DFT results

Formula  Symmetry  Functional  Lattice parameter a [angstrom]  c [angstrom]  experiment
LaRh₂B₂C  I4/mmm  r²SCAN  3.885  10.308  a = 3.896, c = 10.247 Å (polycrystal, powder X-ray diffraction)